Task: estimate the LDA result for Fe1 Lu1 N1 O1 (P4/mmm) (AFM ↑↓↑↓).
Answer: computed energy band gap 0.00 eV

Task: estimate the r2SCAN result for Mg1 Nb1 Ni2 (Fm-3m).
Answer: volume per atom 13.9 Å³/atom

Q: What does HSE06 give for Cr1 Li1 Se2 (P-3m1)?
A: The net magnetization is 0.75 μB/atom.

Q: What does r2SCAN give for Ba1 Co1 O2 (P4/nmm) (remark: not the ground state)?
A: The crystal density is 6.378 g cm⁻³, the mean distance to the closest neighbouring atom is 2.155 Å, the unit-cell edge length a is 3.914 Å, the lattice parameter c is 7.758 Å and the mean distance d_avg of the 5 nearest atoms from the Co site is 2.057 Å.

Task: estimate the r2SCAN result for Al2 La3 O9 Ti1 (P-3m1) (at p = 12 GPa).
Answer: net magnetization 0.07 μB/atom

Task: estimate the PBEsol result for Bi2TaAsO8 (P2/c).
Answer: volume per atom 15.0 Å³/atom

Task: estimate the SevenNet-0 (machine-learned potential) result for Co1 Os3 V4 (P4/mmm).
Answer: single-crystal elastic constant C44 58.66 GPa, Voigt-Reuss-Hill Poisson ratio ν_VRH 0.417, longitudinal sound speed in the polycrystalline material 5.052 km/s, polycrystalline transverse sound velocity 1.905 km/s and Debye temperature derived from elastic moduli 270.9 K

Task: estimate the PET-OMat-S (machine-learned potential) result for Mg1 Se4 Zn3 (Cm).
Answer: modulus of rigidity (Hill average) 23.10 GPa, VRH Young's modulus 60.46 GPa, Voigt-Reuss-Hill Poisson ratio ν_VRH 0.308, longitudinal sound speed in the polycrystalline material 4.281 km/s, polycrystalline transverse sound velocity 2.253 km/s and Debye temperature derived from elastic moduli 258.4 K

In experiments on unstrained AgGaTe2 (I-42d), the volume is 29.51 Å³/atom (diffraction).
Task: estimate the r2SCAN result for chalcopyrite silver gallium telluride (+0.5% isotropic strain within the (001) plane).
Answer: volume per atom 30.7 Å³/atom

Task: estimate the HSE06 result for Ti3Si5C8 (P3m1) (+2% biaxial strain in the (11-20) plane, other dimensions held).
Answer: computed minimum direct energy gap 1.395 eV, elastic strain energy 13.34 meV per atom and ⟨σ∥⟩ (tension positive) 9.341 GPa

Q: What does HSE06 give for Mg1 Ni2 O3 (C2/m) (remark: doubtful: two programs disagree under PBEsol)?
A: The relative energy vs. Immm ordering is -2.178 meV per atom.

Task: estimate the TPSSh result for Be1 Hg3 S2 Se2 (R3m).
Answer: computed minimum direct energy gap 0.355 eV